Simulation summary

When As_Te (site 1 of 6) in ScBi2SbTe6 (space group Pm) (1-in-24 replacement) is calculated with DFT-LDA, the calculated widest DOS gap near the Fermi level EF is 0.539 eV and the calculated HOMO-LUMO energy gap ΔEHL is 0.000 eV.
When Ga_Ge in LaAg2SnGe (space group I4mm) (1-in-5 replacement) is calculated with MS1, the electronic density of states near the Fermi level (within about 0.4 eV) is 0.286 states/eV per atom.
We ran rVV10 on Ta3Te2Se4 (space group Cm) and found that its V/N is 24.7 Å³ per atom.
We ran OFR2 on As_P (4-fold site) in LaCu4P3 (space group P4/mmm) (1-in-12 replacement) (remark: doubtful: it includes the strain energy of another functional's geometry) and found that its energy of substitution is 0.24 eV.
When a (010)-oriented Mg2RhNiSb2 surface (space group Ibam) (t_film = 12.4 Å) is calculated with DFT (r2SCAN), the average nearest-neighbor distance ⟨dNN⟩ is 2.652 Å, the film thickness t from the outermost nuclear positions is 9.516 Å and the shortest nearest-neighbor distance is 2.599 Å.
When AgAl (space group P63/m) is calculated with DFT (r2SCAN), the V/N is 17.9 Å³ per atom. Measurements on AgAl (R-3m) find a volume of 17.18 Å³/atom (diffraction).
When a (110)-oriented LaRhP surface (space group I41md) (t_film = 5.8 Å) is calculated with DFT (r2SCAN), the workfunction is 3.27 eV.
When HfZr3Sn2N2 (space group P3m1) is calculated with BLYP (remark: doubtful), the electronic density of states near the Fermi level (within about 0.4 eV) is 0.492 states/eV per atom.
We ran LAK on Br_O (2-fold site) in YC3O6H3 (space group R3m) (1-in-12 replacement) and found that its total magnetization of the cell is 1 μ_B and its largest on-site spin moment is 0.389 μ_B.
We ran vdW-DF3-opt2 on P_Pd⁰ (4-fold site) in La2Pd3AuP4 (space group P-4m2) (40-site supercell, all Δμ = 0 relative to the elemental phases) (remark: doubtful: it includes the strain energy of another functional's geometry) and found that its E_form is 2.06 eV.
We ran DFT (r2SCAN) on O_F in InCdGaF6 (space group P312) (1-in-18 replacement) (remark: doubtful: the result may have an error that comes from the set-up or the analysis) and found that its largest on-site spin moment is 0.164 μ_B.
We ran DFT (PBEsol) on Co_Ni in NiAl7 (space group Fm-3m) (1-in-4 replacement) (remark: doubtful) and found that its electronic density of states near the Fermi level (within about 0.4 eV) is 0.449 states/eV per atom.
When a (100)-oriented TiNb7 surface (space group I4/mmm) (t_film = 9.2 Å) is calculated with HSEsol, the electronic density of states near the Fermi level (within about 0.2 eV) is 1.102 states/eV per atom.
When Li_Pd in MgPd2Ag (space group P4/mmm) (1-in-16 replacement) is calculated with BEEF-vdW, the energy of substitution is 0.00 eV.
We ran MACE-MPA-0 (machine-learned potential) on Li8SrCaBi4 (space group P2/m) and found that its arithmetic mean of the Voigt and Reuss shear moduli is 22.44 GPa, its Hill Young's modulus EH is 53.09 GPa, its maximum zone-centre vibrational frequency of the computational cell is 371.1 1/cm, its ΔH_mix relative to Li4SrBi2 (R-3m) and Li4CaBi2 (R-3m) is 3.794 meV atom⁻¹, its Voigt-Reuss-Hill Poisson ratio ν_VRH is 0.183 and its vL (polycrystal) is 3.373 km/s.
We ran DFT-LDA on an ultrathin sheet of niobium ditelluride (space group P63/mmc) (3L) and found that its electronic density of states near the Fermi level (within about 0.2 eV) is 0.697 states/eV per atom.
When LiLuNiGe (space group F-43m) is calculated with PET-OMat-S (machine-learned potential), the K0 is 93 GPa.
We ran CAM-B3LYP on C_N in LiCa2NSe (space group P4/mmm) (1-in-8 replacement) (remark: doubtful) and found that its calculated widest DOS gap near the Fermi level EF is 1.673 eV.
When a (110)-oriented CoPtCu surface (space group P4mm) (t_film = 5.7 Å) is calculated with DFT (r2SCAN), the magnetic moment per atom is 0.76 μB per atom.
When TiCrC (space group R3m) is calculated with WC (remark: doubtful: it includes the strain energy of another functional's geometry), the formation energy from the elements is -0.39 eV atom⁻¹.
We ran hybrid DFT (HSE06) on a (010)-oriented La2Sb surface (space group Pnma) (t_film = 10.1 Å) (remark: doubtful: it includes the strain energy of another functional's geometry) and found that its E_surf is 0.79 J/m2.
When Vac_Te⁰ (next to 3 Cr) in InCr3VTe8 (space group R3m) (26-site supercell, all Δμ = 0 relative to the elemental phases) is calculated with r²SCAN+rVV10 (remark: doubtful: it includes the strain energy of another functional's geometry), the E_form is 1.92 eV.
We ran rMS-RPBEl on Co2Al3 (space group I4/mmm) and found that its electronic density of states near the Fermi level (within about 0.4 eV) is 0.271 states/eV per atom, its spin polarization near the Fermi level is 52.86 % and its largest on-site spin moment is 0.696 μ_B.
When Hf2Pd2Te7Cl (space group P-3m1) (middle pair) is calculated with rVV10 (remark: doubtful), the pair association energy (negative favors association) is 0.823 eV.